Calculated properties

FeCoNi (I4mm), -1% biaxial strain in the (100) plane by r²SCAN -> magnetic moment 1.78 μB per atom; vs measured: unstrained Fe0.333Co0.333Ni0.333 (alloy, Fm-3m): saturation moment per atom 1.702 μB (5 K, SQUID magnetometry)
hexagonal Y2ScAlO6 (P-6m2), at p = 9 GPa by GGA-PBEsol -> lowest optical phonon at the zone centre (negative if imaginary) 103.8 cm⁻¹, mean electronic relative permittivity 4.090, long-wavelength refractive index (mean over directions) 2.022, birefringence (extraordinary less ordinary index) -0.023
monoclinic Ta3Nb5N8 (Pm), at p = 8 GPa by GGA-PBEsol -> longest distance from N to its first shell of neighbours 2.197 Å, change in volume -2.163 %
orthorhombic VZr2NbSi4 (Pmmm) by GGA-PBEsol -> density of states within about 0.2 eV of the Fermi level 0.543 states/eV per atom